Simulation summary

With GGA-PBE, we obtain for a sheet of MoSSe (-2% biaxial strain in its plane) a theoretical minimum vertical band gap of 1.942 eV.
Calculations on 1T-HfSe2 [P-3m1] with r2SCAN+rVV10 yield a theoretical minimum vertical band gap of 1.766 eV. Experimentally, HfSe2 (P-3m1) has a smallest direct gap of 2.02 eV (1T, reflectivity).
With PBE+D3(BJ), we obtain for InSb3S6 [R3m] a theoretical minimum vertical band gap of 0.426 eV.
With GLLB-SC, we obtain for alpha-quartz SiO₂ [#152] a theoretical minimum vertical band gap of 10.04 eV. In experiments on SiO2 (P42/mnm), the optical gap is 8.75 eV (single crystal, 290 K, optical absorption threshold).
With GGA-PBEsol, we obtain for YLu2ScO6 [R3] (+1% biaxial strain in the (11-20) plane) a theoretical minimum vertical band gap of 4.148 eV.
Calculations on In₂GaAlS₆ [#187] with HSE06@PBE yield a theoretical minimum vertical band gap of 1.307 eV.
With GGA-PBEsol, we obtain for a sheet of BiSbSTe₂ a theoretical minimum vertical band gap of 1.030 eV.
With PBE0, we obtain for ordered Zr₀.₅Ti₀.₅O₂ [#11] (at 10 GPa) a theoretical minimum vertical band gap of 5.292 eV. Experiment gives Zr0.5Ti0.5O2 (alloy, Pbcn) at ambient pressure a band gap of 3.65 eV (diffuse reflectance at room temperature).
Calculations on cubic AlAs (+2% biaxial strain in the (111) plane, other dimensions held) with HSE06@PBE yield a theoretical minimum vertical band gap of 2.109 eV. As measured, unstrained AlAs (cubic, F-43m) has a smallest direct gap of 2.95 eV.
Calculations on a sheet of GeSb2SeTe3 with r²SCAN yield a theoretical minimum vertical band gap of 0.619 eV.
With GGA-PBEsol, we obtain for Ca₂TiZrO₆ [#124] (on the lattice of Sr2TiZrO6) a theoretical minimum vertical band gap of 2.739 eV.
With GW (G0W0 from PBE), we obtain for MgAl₂ZrO₆ [#123] a theoretical minimum vertical band gap of 4.210 eV.
Calculations on diamond-cubic Ge [#227] with r²SCAN yield a theoretical minimum vertical band gap of 0.358 eV.
With HSE06@PBE, we obtain for Cd4Zn2S3Se3 [P3m1] (+4.5% shear strain between [11-20] and [0001]) a theoretical minimum vertical band gap of 1.598 eV.
With HSE06@PBE, we obtain for ordered Si₀.₅Ge₀.₅O₂ [#109] (-1% uniaxial strain along [001]) a theoretical minimum vertical band gap of 5.136 eV.
With WC, we obtain for BNO4 [I-4] a theoretical minimum vertical band gap of 6.613 eV.
Calculations on ordered AlAs₀.₅Sb₀.₅ [#160] (-0.75% biaxial strain in the (0001) plane) with DFT-LDA yield a theoretical minimum vertical band gap of 0.466 eV.
With GGA-PBEsol, we obtain for ordered Zr₀.₇₅Ti₀.₂₅O₂ [#38] a theoretical minimum vertical band gap of 2.850 eV.
With DFT-LDA, we obtain for InSe [#58] (started as Pnnm) a theoretical minimum vertical band gap of 0.980 eV. In the lab, InSe (rhombohedral, R3m) shows a smallest direct gap of 1.35 eV.
With GGA-PBE, we obtain for LuYO₃ [#156] a theoretical minimum vertical band gap of 4.609 eV.
With HSE, we obtain for a sheet of Ge2AsP a theoretical minimum vertical band gap of 2.282 eV.
With PBE0, we obtain for ordered CdSe₀.₅Te₀.₅ [#160] a theoretical minimum vertical band gap of 1.725 eV.
Calculations on VFeP [#216] with r²SCAN yield a theoretical minimum vertical band gap of 1.258 eV.
With PBE+D3(BJ), we obtain for SrSnS₃ [#62] a theoretical minimum vertical band gap of 0.966 eV.
With GGA-PBE, we obtain for HfSiC2 [R3m] (+1% biaxial strain in the (0001) plane) a theoretical minimum vertical band gap of 1.300 eV.
Calculations on a sheet of HfSnS3Se with r²SCAN yield a theoretical minimum vertical band gap of 1.296 eV.
Calculations on a sheet of MgGeI4 (on the lattice of CdGeI4) with HSE yield a theoretical minimum vertical band gap of 3.287 eV.
With DFT-LDA, we obtain for ZrS₂ [#186] (on the lattice of SnS2) a theoretical minimum vertical band gap of 1.325 eV.
With HSE, we obtain for SrBaMg₄Sb₄ [#10] a theoretical minimum vertical band gap of 1.432 eV.
Calculations on Sr₂AlNbO₆ [#123] (+1.5% uniaxial strain along [100], other dimensions held) with GGA-PBEsol yield a theoretical minimum vertical band gap of 1.087 eV.
With HSE06@PBE, we obtain for ordered Ge₂.₅Si₀.₅N₄ [#82] (-3% biaxial strain in the (100) plane) a theoretical minimum vertical band gap of 3.893 eV.
With AM05, we obtain for ZrSi3O8 [Fmm2] (+3% biaxial strain in the (100) plane) a theoretical minimum vertical band gap of 4.831 eV.